crystal & space group & method & result & observed \\
\hline
NaSi$_2$N$_3$ & Cmc2$_1$ & DFT-HSE06 & calculated least direct gap 5.83 eV & - \\
In$_2$Se$_5$ & C2/m & DFT-HSE06 & calculated least direct gap 1.77 eV & - \\
SiS$_2$ & P4$_2$/nmc & HSE06+D3 & calculated least direct gap 2.89 eV; density 2.55 g/cm³; energy above competing phases 45 meV/atom & SiS2 (orthorhombic, Ibam): density = 2.02 g/cm³ \\
LiSbF$_4$ & P2$_1$3 & DFT-HSE06 & calculated least direct gap 6.81 eV & - \\
KC$_3$O$_4$N$_3$ & C2/c & DFT-HSE06 & calculated least direct gap 4.34 eV & - \\
ZnAlAsSe & Pmm2 & DFT-HSE06 & calculated least direct gap 1.85 eV; density 4.43 g/cm³; energy above competing phases 48 meV/atom & - \\
cubic HfO2 & Fm-3m & DFT-HSE06 & calculated least direct gap 5.41 eV; calculated band gap with spin-orbit coupling 5.42 eV & HfO2 (monoclinic, P21/c): band gap = 5.7 eV; HfO2 (phase not stated): smallest direct gap = 5.9 eV \\
Ga$_2$SnI$_8$ & C2/m & DFT-HSE06 & calculated least direct gap 2.81 eV & - \\
AgAl5S8 & F-43m & DFT-HSE06 & calculated least direct gap 2.40 eV & - \\
InGe2SbTe5 & P3m1 & r²SCAN+rVV10 & calculated least direct gap 0.65 eV & - \\
monoclinic Y$_2$MoO$_6$ & - & DFT-HSE06 & calculated least direct gap 3.44 eV; calculated band gap with spin-orbit coupling 3.42 eV & - \\
SrNi4O8 & R-3m & r²SCAN+U & calculated least direct gap 0.52 eV & - \\
Mg$_2$NbN$_3$ & C2/c & DFT-HSE06 & calculated least direct gap 1.77 eV; calculated band gap with spin-orbit coupling 1.28 eV; density 4.96 g/cm³; energy above competing phases 35 meV/atom & - \\
ordered Cd$_{0.5}$Zn$_{0.5}$Te & I$\bar{4}$2d & DFT-HSE06 & calculated least direct gap 1.85 eV & - \\
8H-ZnS & P6$_3$mc & DFT-HSE06 & calculated least direct gap 3.45 eV & band gap = 3.83 eV (8H) \\
BaSi$_2$B$_2$O$_8$ & Pnma & DFT-HSE06 & calculated least direct gap 7.55 eV & - \\
BiSc$_3$S$_6$ & P2$_1$/m & DFT-HSE06 & calculated least direct gap 2.45 eV; calculated band gap with spin-orbit coupling 1.99 eV & - \\
BiInTa$_2$O$_8$ & P$\bar{1}$ & DFT-HSE06 & calculated least direct gap 4.47 eV; calculated band gap with spin-orbit coupling 4.30 eV & - \\
pyrochlore Lu$_2$Mn$_2$O$_7$ & - & DFT-HSE06 & calculated least direct gap 2.86 eV; density 8.09 g/cm³; energy above competing phases -26 meV/atom & - \\
kukharenkoite-(La) (Ba$_2$La(CO$_3$)$_3$F) & - & DFT-HSE06 & calculated least direct gap 6.80 eV & - \\
ordered Mg$_{0.5}$Hg$_{0.5}$Te & R3m & DFT-HSE06 & calculated least direct gap 1.03 eV & - \\
AgHg2GaSe4 & I-42m & HSE06+D3 & calculated least direct gap 0.65 eV; calculated band gap with spin-orbit coupling 0.56 eV; density 7.14 g/cm³; energy above competing phases 3 meV/atom & - \\
C-type Lu$_2$Si$_2$O$_7$ & - & DFT-HSE06 & calculated least direct gap 6.54 eV & optical gap = 7.15 eV (10 K, exciton peak in synchrotron VUV luminescence excitation) \\
YCu$_2$ScTe$_4$ & P3m1 & DFT-HSE06 & calculated least direct gap 1.49 eV; calculated band gap with spin-orbit coupling 0.70 eV & - \\